Calculated properties

CrRh3 in P-6m2, (11-20) surface, 8.0 Å film by HSE03 → work function φ 4.32 eV
NbVCu2Ge4 in P4mm, neutral Cu vacancy, 32-atom cell, from the pure elements by PET-OMAD-S (machine-learned potential) → formation energy E_f 0.60 eV
Ba₂AuO₂Cl in R3̄m, neutral Au-site vacancy, simulation box of 42 atoms by PBEsol → calculated max. energy gap near EF 2.375 eV, calculated energy gap between occupied and unoccupied states 0.000 eV
Ti₃O₄ in Fmmm by PBEsol → DOS near EF (about ±0.4 eV) 0.370 states/eV per atom
Ba2Pd6AuB in R-3m, neutral B vacancy, 40-atom cell, from the pure elements by PBEsol (remark: doubtful) → formation energy E_f 1.77 eV
Rb₂SeF₄Br₂ in I4/mmm, Ba substitutional on Rb, 1 out of 8 by PBEsol (remark: doubtful) → total magnetization of the cell 0.333 μ_B, maximum site-projected spin moment 0.025 μ_B
Na₂ZrCl₆ in R3̄, 2D sheet, 3L by r²SCAN+D3(BJ)-ATM (remark: doubtful: the result may have an error that comes from the set-up or the analysis) → CBM effective mass 2.75 m_e
SnSi₂N₄ in P2₁/m by HSE06 → calculated band-gap energy 3.67 eV
Ti₈C₅O₃ in R3̄m, neutral O-site vacancy, simulation box of 32 atoms by HSE06 → DOS near EF (about ±0.4 eV) 0.259 states/eV per atom
Ti5RuFe4 in P4/mmm by PBEsol → elastic constant C33 419.6 GPa, elastic constant C44 77.44 GPa, ν (Hill average) 0.293, polycrystalline longitudinal sound velocity 6.937 km s⁻¹, transverse elastic wave velocity in the polycrystal 3.752 km s⁻¹, elastic-constant Debye temperature TD 533.4 K
CaEuFe₄Si₄ in Cmmm by PBEsol → DOS near EF (about ±0.4 eV) 1.487 states/eV per atom, spin polarisation near the Fermi level 21.14 %, polycrystalline shear modulus in the Voigt-Reuss-Hill approximation 58.47 GPa, E_Hill 151.1 GPa, maximum zone-centre phonon frequency ω_max of the modelled cell 415.1 cm-1, maximum site-projected spin moment 6.560 μ_B
SrVCoP₂(100) in I4̄m2, 5.7-Å-thick slab by PBEsol → DOS near EF (about ±0.2 eV) 0.640 states/eV per atom, spin polarisation near the Fermi level 33.57 %, maximum site-projected spin moment 1.494 μ_B
Ba2CaS3 in P-3m1, P substituting for S (next to 3 Ba and 3 Ca), 1 in 12 by HSE06 (remark: doubtful) → calculated max. energy gap near EF 1.254 eV
Ca₃Ni₇Si₂ in R3̄m by optB86b-vdW → calculated band-gap energy 0.00 eV
NaLi₃B₄C₄ in P6̄m2 by PBEsol → compression modulus 151 GPa
HfNbTe₄ in P3̄m1, neutral antisite Hf on the Nb sublattice, 24-atom host supercell, chemical potentials taken from the elemental phases by vdW-DF-cx (remark: doubtful: it includes the strain energy of another functional's geometry) → formation energy E_f -1.23 eV
In₄Al₃Sb₇ in Cm, neutral Al-site vacancy (site 1 of 3), simulation box of 42 atoms by HSE06 → calculated max. energy gap near EF 0.804 eV, calculated energy gap between occupied and unoccupied states 0.000 eV
V₃Rh₂ in I4/mmm by PET-MAD-S 1.6 (machine-learned potential) → elastic constant C44 77.72 GPa, ν (Hill average) 0.336, polycrystalline longitudinal sound velocity 5.670 km s⁻¹, transverse elastic wave velocity in the polycrystal 2.820 km s⁻¹, elastic-constant Debye temperature TD 395.8 K
Au₃Ag₂ in P4/m, neutral Au-site vacancy (next to 8 Ag and 4 Au), Au-rich limit, 30-atom supercell by PBEsol → formation energy E_f 1.05 eV
Sb₂SeTe₂ in P2₁/m, 2D sheet, 1 layer thick by TASK → calculated band-gap energy 1.30 eV; vs measured: bulk Sb2SeTe2 (alloy, R-3m): band gap 0.38 eV (4.2 K, infrared transmission)
ScGaAl in Pnma, (010) surface, 8.1 Å film by PBEsol → DOS near EF (about ±0.2 eV) 0.710 states/eV per atom
Pd₂AuSnSb in P3m1, Pb substitutional on Sn, 1 out of 6 by PET-OMat-S (machine-learned potential) → ΔE_sub 0.69 eV
Ti2NbRu6Al3 in C2/m, neutral Ru vacancy (next to 4 Al, 2 Nb and 2 Ti), 24-atom cell, from the pure elements by PBEsol → formation energy E_f 2.42 eV
SrY₃In₂(110) in Pmc2₁, 14.0-Å-thick slab by optPBE-vdW → work function φ 3.54 eV